At the r²SCAN level, Mg2ZrAu (I4/mmm) shows a density of states N(E) averaged over approximately EF ± 0.2 eV of 0.371 states/eV per atom.
According to GGA-PBEsol, Fe2Si (P-3m1) ((0001) in-plane biaxial strain of +1%) has a net magnetization of 0.7 μB per atom.
According to SCAN+rVV10, Hg2SeTe (I-42m) (remark: doubtful: it includes the strain energy of another functional's geometry) has a formation energy from the elements of -0.1 eV per atom.
At the LDA level, C2H16Ga9N (P2_1) (remark: doubtful: it includes the strain energy of another functional's geometry) shows a formation energy from the elements of 0.1 eV per atom.
At the TASK level, Ga6AlP6As (R3m) (at 2 gigapascals) shows a theoretical E_gap of 2.0 eV.
According to r²SCAN, triclinic CuWO4 (P-1) ((001) in-plane biaxial strain of +1.2%) has a cell volume per atom of 11 Å^3/atom. When unstrained CuWO4 (P-1) is measured, the volume is 11.10 Å³/atom (diffraction).
According to rev-vdW-DF2, CCl2F2 (Fdd2) (at 4 gigapascals) (remark: doubtful) has a hole conductivity effective mass (directional harmonic mean) of 4.881 mₑ.
According to HISS, Pd4Cu3Sn2 (C2/m) ((100) in-plane biaxial strain of +2%) has a cell volume per atom of 15 Å^3/atom.